1. B1 HfN: rev-vdW-DF2 bulk modulus 277 GPa [experiment: bulk modulus = 260 GPa]
2. trigonal LuYO3 (lutetium yttrium oxide) in #156: SevenNet-l3i5 (machine-learned potential) bulk modulus 145 GPa
3. hexagonal Ba2Li2CS in #187: PET-MAD-S 1.6 (machine-learned potential) bulk modulus 40 GPa
4. tetragonal Pb2FeTaO6 (lead iron tantalum oxide) in #123: PET-OMat-S (machine-learned potential) (remark: not the ground state) bulk modulus 160 GPa
5. WSn2 in P6222: PBEsol bulk modulus 147 GPa
6. CsCl-type CoAl: PBEsol bulk modulus 196 GPa [experiment: bulk modulus = 162 GPa]
7. CsCl-type InLa in #221: r²SCAN bulk modulus 51 GPa
8. orthorhombic intermetallic TaNbRu5Pt in #25: PET-OMat-S (machine-learned potential) bulk modulus 256 GPa
9. tetragonal Ga3PAs2 in #119: LDA bulk modulus 79 GPa
10. ReFePt2 in Pmmm: PET-OMat-S (machine-learned potential) (remark: not the ground state) bulk modulus 241 GPa
11. tetragonal SrBaF4 (strontium barium fluoride) in #123: PET-MAD-S 1.6 (machine-learned potential) bulk modulus 66 GPa
12. orthorhombic GeV4C4Sn in #44: MACE-MPA-0 (machine-learned potential) bulk modulus 127 GPa
13. cubic Mg2Ge (magnesium germanide) in #225, lattice fixed to that of Mg2Sn: LDA bulk modulus 28 GPa [experiment: unstrained Mg2Ge (Fm-3m): bulk modulus = 54.6 GPa (Voigt average from measured stiffnesses)]
14. SiSn in F-43m: optB88-vdW bulk modulus 52 GPa
15. MgCdZn2Te4 in P3m1: SevenNet-l3i5 (machine-learned potential) bulk modulus 38 GPa
16. tetragonal Ta2VC3 (tantalum vanadium carbide) in #139: PET-OMat-S (machine-learned potential) bulk modulus 304 GPa
17. rhombohedral InAlAsSb in #160: PET-MAD-S 1.6 (machine-learned potential) bulk modulus 52 GPa
18. monoclinic HfSi7C8 in #6: PET-OMAD-S+D3(BJ) (machine-learned potential) bulk modulus 205 GPa
19. Al8As7Sb in Pm: PBEsol bulk modulus 69 GPa
20. trigonal Zr3Mo3C2N4 in #156: PET-MAD-S 1.6 (machine-learned potential) bulk modulus 260 GPa
21. GeHfO3 in Pm-3m: vdW-DF-cx bulk modulus 180 GPa
22. tetragonal intermetallic Fe2CoNi in #139: MACE-MPA-0 (machine-learned potential) bulk modulus 150 GPa
23. tetragonal intermetallic Pt3Ni3Pb2 in #115: PET-OMat-S (machine-learned potential) bulk modulus 155 GPa
24. sc As: WC bulk modulus 86 GPa [experiment: As (R-3m): bulk modulus = 59 GPa]